{"formula": "B1 Cu16 O32 Y7", "sg": "No. 1", "xc": "HSE", "formation energy per atom [eV/atom]": -1.61}
{"formula": "Ba1 Cd1 Se4 Si1", "sg": "No. 43", "xc": "r2SCAN+rVV10", "formation energy per atom [eV/atom]": -1.19}
{"formula": "zinc diiodide", "sg": "No. 156", "lab value": "ZnI2 (I41/acd): formation enthalpy -209 kJ/mol (298 K)", "xc": "r2SCAN+rVV10", "formation energy per atom [eV/atom]": -0.52}
{"formula": "Bi1 Te2", "sg": "No. 164", "xc": "r2SCAN+rVV10", "formation energy per atom [eV/atom]": -0.10}
{"formula": "InTi7NbSi15O48", "sg": "P1", "xc": "r2SCANh", "formation energy per atom [eV/atom]": -3.05}
{"formula": "Ba1 Ru21", "sg": "No. 189", "xc": "r²SCAN", "formation energy per atom [eV/atom]": 0.14}
{"formula": "Cd2 Cs2 Hg1 Te4", "sg": "No. 72", "xc": "r2SCAN+rVV10", "formation energy per atom [eV/atom]": -0.79}
{"formula": "Ba1 Ge1 K1 Li1 O4", "sg": "No. 82", "xc": "HSE", "formation energy per atom [eV/atom]": -2.12}
{"formula": "gallium sesquisulfide", "sg": "No. 164", "case": "spin polarization neglected", "lab value": "Ga2S3 (Cc): formation enthalpy -516 kJ/mol (298 K, thermochemical tables)", "xc": "r2SCAN+rVV10", "formation energy per atom [eV/atom]": -0.75}
{"formula": "Mg31HgSe31", "sg": "P4mm", "xc": "r2SCAN+rVV10", "formation energy per atom [eV/atom]": -1.42}
{"formula": "Al1 Ca2 Ir2", "sg": "No. 15", "xc": "r²SCAN", "formation energy per atom [eV/atom]": -0.68}
{"formula": "Ce1 Os1 Si1", "sg": "No. 129", "xc": "r²SCAN", "formation energy per atom [eV/atom]": -0.70}
{"formula": "CsDyCdS3", "sg": "Cmcm", "xc": "r2SCAN+rVV10", "formation energy per atom [eV/atom]": -1.70}
{"formula": "Hf1 In6 Lu21 N28", "sg": "No. 148", "xc": "r²SCAN", "formation energy per atom [eV/atom]": -1.60}
{"formula": "Rb5YBi4Te2Se8", "sg": "R-3m", "xc": "r2SCAN+rVV10", "formation energy per atom [eV/atom]": -1.06}
{"formula": "Cu2 Pt7", "sg": "No. 162", "xc": "r²SCAN", "formation energy per atom [eV/atom]": -0.10}